bismuth arsenate (I-4) (at 1 GPa) was studied in HSE06, where its theoretical E$_{gap}$ equals 4.3 eV.
Within rigid-ion Morse (force field), anatase-type zirconium dioxide (-1% uniaxial strain along [001]) is found to have a volume of 14 A^3/atom. In experiments on unstrained ZrO2 (P21/c), the volume is 11.70 Å³/atom (diffraction).
Within PBE, Cs$_{2}$TaNbO$_{6}$ (P4/mmm) (remark: doubtful) is found to have an electron band mass of 0.41 m0.
Within r2SCAN, HfZrTiN$_{3}$ (P3m1) is found to have a density of electronic states g(E) within roughly 0.4 eV on either side of the Fermi level of 0.343 states/eV per atom.
Within PET-OMat-S (machine-learned potential), V$_{2}$Nb$_{3}$Ta$_{2}$C$_{7}$ (R3m) is found to have a volume of 11 A^3/atom.
Within LDA, LaAgSb$_{2}$ (P4/nmm) (-1.2% biaxial strain in the (100) plane) (remark: doubtful) is found to have a density of electronic states g(E) within roughly 0.2 eV on either side of the Fermi level of 0.256 states/eV per atom.
Within LDA, YFe$_{4}$Al$_{8}$ (I4/mmm) is found to have a magnetization M of 0.3 μB/atom.
Within PBEsol, W$_{7}$Mo (P-4m2) is found to have a volume of 16 A^3/atom.